[r²SCAN+rVV10] orthorhombic barium zincate (Cmcm): computed VBM–CBM gap = 2.83 eV
[DD-r²SCANH] rhombohedral calcium cyanamide (R-3m): computed VBM–CBM gap = 6.14 eV
[HSE06 hybrid DFT] rhombohedral MnO6Sn2Zn (R3): computed VBM–CBM gap = 2.19 eV
[HSE06 hybrid DFT] trigonal As2S6SnTl2 (P-3): computed VBM–CBM gap = 1.67 eV [experiment: optical gap 1.68 eV (at an unstated temperature, by diffuse reflectance)]
[r2SCAN meta-GGA] trigonal yttrium oxyselenide (P-3m1): computed VBM–CBM gap = 2.56 eV
[HSE06 hybrid DFT] trigonal F6LiRbSn (P-31c): computed VBM–CBM gap = 8.04 eV
[r²SCAN+rVV10] AgIn5Te8 (P-42m): computed VBM–CBM gap = 0.70 eV [experiment: band gap 1.11 eV (optical)]
[QSGW] tetragonal GeIn2Se (I-42d): computed VBM–CBM gap = 0.49 eV
[r2SCAN meta-GGA] cubic CPd16 (Im-3m): computed VBM–CBM gap = 0.00 eV
[r²SCAN+rVV10] monoclinic CdLiSe3Tl (Cm): computed VBM–CBM gap = 0.91 eV
[HSE06+D3] monoclinic Ag2CdGeSeTe3 (Cm): computed VBM–CBM gap = 0.74 eV
[HSE06 hybrid DFT] orthorhombic HfN4Ti2 (Cmcm): computed VBM–CBM gap = 0.00 eV
[HSE06 hybrid DFT] orthorhombic CuRbSe4Sm2 (Cmcm) (remark: 4f levels left out): computed VBM–CBM gap = 1.64 eV
[HSE06 hybrid DFT] orthorhombic BrGaSr2 (Cmcm): computed VBM–CBM gap = 0.00 eV
[r²SCAN+rVV10] Pb3SnTe4 (R-3m): computed VBM–CBM gap = 0.75 eV
[HSE06 hybrid DFT] monoclinic Ag8F28Ga4Mg3W (Pm): computed VBM–CBM gap = 1.03 eV
[HSE06 hybrid DFT] wurtzite boron phosphide (P6_3mc): computed VBM–CBM gap = 1.68 eV [experiment: BP (adamantine, F-43m): band gap 2.0 eV (300 K)]
[HSE06 hybrid DFT] hexagonal antiperovskite Ba3NSb: computed VBM–CBM gap = 1.43 eV
[HSE06 hybrid DFT] orthorhombic Ba3CoO5 (Pnma): computed VBM–CBM gap = 2.06 eV
[HSE06 hybrid DFT] monoclinic NbO32Sc7V8 (C2): computed VBM–CBM gap = 2.18 eV
[GW (G0W0 from r²SCAN)] trigonal CaO6SnTe (P312), start: r²SCAN: computed VBM–CBM gap = 5.41 eV
[HSE06 hybrid DFT] CrZr3(P2O7)4 (P1): computed VBM–CBM gap = 2.15 eV
[HSE06 hybrid DFT] tetragonal Cu2GeTe4Zn (I-4): computed VBM–CBM gap = 0.54 eV
[HSE06 hybrid DFT] YTaN2 (Pnma): computed VBM–CBM gap = 0.00 eV
[r²SCAN0] monoclinic Ca23GeHf4O32 (Cm): computed VBM–CBM gap = 5.08 eV
[HSE06 hybrid DFT] Ni2HTeO6 (P1): computed VBM–CBM gap = 2.10 eV
[HSE06 hybrid DFT] rhombohedral GaLaSe2 (R-3m): computed VBM–CBM gap = 1.39 eV
[an optimally tuned hybrid] double perovskite barium holmium tantalate (remark: 4f levels left out): computed VBM–CBM gap = 5.66 eV
[HSE06 hybrid DFT] tetragonal ordered InSb0.5P0.5 (I-42d): computed VBM–CBM gap = 0.75 eV
[r²SCAN+rVV10] monoclinic Hf6N5 (C2/m): computed VBM–CBM gap = 0.00 eV
[HSE06 hybrid DFT] rhombohedral ordered In1.5Ga0.5O3 (R-3): computed VBM–CBM gap = 3.00 eV
[HSE06 hybrid DFT] orthorhombic Ga2InN3 (Cmc2_1): computed VBM–CBM gap = 2.16 eV